Simulation summary

DFT (PBEsol) run on rhombohedral Ni5Ba6O15 [#155], Fe(Ni) (site 3 of 3), site fraction 1/5 finished: net spin magnetisation per cell = 4 μB, maximum local spin moment = 1.600 μB
DFT-LDA run on rock-salt PbTe [#225], vanadium at the Pb position, site fraction 1/16 (remark: doubtful) finished: calculated largest energy gap near the Fermi level = 0.621 eV; vs observed: undoped PbTe (Fm-3m): band gap = 0.29 eV (powder, diffuse reflectance)
MS-B86bl run on orthorhombic AlZr2Hf4As2 [#38] finished: near-Fermi-level density of states (DOS, window half-width ≈ 0.4 eV) = 0.416 states/eV per atom, ΔH_mix relative to Zr6AlAs2 (P-62m) and Hf6AlAs2 (P-62m) = 32.46 meV/atom
PBE0 run on monoclinic TaLaO4, Y(La), with 25% yttrium finished: calculated largest energy gap near the Fermi level = 5.848 eV, calculated energy of the lowest unoccupied state relative to the highest occupied state = 5.848 eV
HSEsol run on trigonal Sn2Ti2SSe7 [#156], neutral S(Se) (site 7 of 7), 36-atom supercell finished: calculated largest energy gap near the Fermi level = 0.505 eV, calculated energy of the lowest unoccupied state relative to the highest occupied state = 0.505 eV
HSE06 hybrid DFT run on monoclinic HZn2BO4 [#4], Fe(Zn) (site 2 of 2), site fraction 1/8 finished: calculated largest energy gap near the Fermi level = 2.584 eV, calculated energy of the lowest unoccupied state relative to the highest occupied state = 2.584 eV, net spin magnetisation per cell = 4 μB, maximum local spin moment = 3.472 μB; vs observed: undoped HZn2BO4 (P21): band gap = 5.33 eV (powder, 295 K, diffuse reflectance)
r2SCAN meta-GGA run on WIrRh [P21/m], (010) surface, 4.3 Å film finished: work function = 5.01 eV
HSE06 hybrid DFT run on trigonal Ag7Pd2 [#162], (10-10) slab, d_slab = 8.5 Å (remark: doubtful: it includes the strain energy of another functional's geometry) finished: surface energy per unit area = 1.07 J/m2
r2SCAN meta-GGA run on TaCu2Al [P4mm], Cd substituting for Al, 1 in 8 finished: unit cell dimension a = 2.841 angstrom, unit cell dimension c = 6.945 angstrom, average of the 13 shortest interatomic distances from the doping site = 2.812 angstrom, ΔV_atom/V_atom = 1.272 %
HSE06 hybrid DFT run on trigonal CuCoRu [#164], (10-10) slab, d_slab = 8.9 Å finished: near-Fermi-level density of states (DOS, window half-width ≈ 0.2 eV) = 0.362 states/eV per atom, spin polarization near E_F = -22.89 %, maximum local spin moment = 2.302 μB
DFT-LDA run on tetragonal Al5Rh4Ru [#123], (110) slab, d_slab = 8.4 Å finished: work function = 5.05 eV
HSE12s run on Mo, (001) film, about 8 Å thick finished: work function = 4.22 eV
PBEsol+DMFT run on tetragonal BiMnNa [#129], neutral V(Bi), 24-atom supercell finished: maximum dynamically screened moment of a d shell in the paramagnetic state = 4.687 μB, largest instantaneous d-electron local moment = 4.723 μB
PET-OMat-S (machine-learned potential) run on tetragonal Fe4ZrSi2 [#136], (100) slab, d_slab = 3.4 Å finished: surface energy per unit area = 2.41 J/m2
OFR2 run on monoclinic GeSiC3 [#8] finished: near-Fermi-level density of states (DOS, window half-width ≈ 0.4 eV) = 0.133 states/eV per atom
SevenNet-0 (machine-learned potential) run on monoclinic NbTaTi4Cr2N8 [#12] finished: G_VRH = 85.02 GPa, Young's modulus E in the Hill approximation = 228.4 GPa, highest Gamma-point phonon wavenumber of the calculated cell = 566.4 1/cm, ΔH_mix relative to CrTi2NbN4 (P2/m) and CrTi2TaN4 (P2/m) = 0.030 meV/atom, Hill-averaged Poisson ratio = 0.343, speed of sound (longitudinal, polycrystalline) = 7.016 km s⁻¹
r2SCAN meta-GGA run on tetragonal Mn4CaGe6 [#121] (remark: doubtful) finished: formation energy from the elements = -0.05 eV atom⁻¹
HSE06 hybrid DFT run on HfMoO4 [I41/amd], (110) surface, 7.0 Å film finished: ionization potential (IP) = 4.78 eV
HSE06 hybrid DFT run on monoclinic Ni3CuPt3Co [#5] finished: near-Fermi-level density of states (DOS, window half-width ≈ 0.4 eV) = 0.304 states/eV per atom, spin polarization near E_F = -35.33 %, maximum local spin moment = 2.378 μB
DFT-LDA run on rhombohedral Mo3S3I [#148], Te(I), site fraction 1/4 (remark: doubtful: it includes the strain energy of another functional's geometry) finished: ΔE_sub = 0.77 eV
r2SCAN meta-GGA run on tetragonal InPd3Sr2Ge4 [#115], neutral O(i), 30-atom supercell finished: near-Fermi-level density of states (DOS, window half-width ≈ 0.4 eV) = 0.380 states/eV per atom
r²SCAN+SOC run on orthorhombic ZnHg3S2Se2 [#25], neutral V(Se), relative to the pure elements, supercell of 32 atoms (remark: doubtful: it includes the strain energy of another functional's geometry) finished: defect formation enthalpy ΔH_f = 1.57 eV
MS-B86bl run on rhombohedral InAgSe2 [#166], Pt(In), site fraction 1/7 finished: calculated energy of the lowest unoccupied state relative to the highest occupied state = 0.000 eV
DFT (PBEsol) run on cubic Ni [#225] finished: unit cell dimension a = 3.462 angstrom; vs observed: a = 3.524 Å (fcc, 298 K)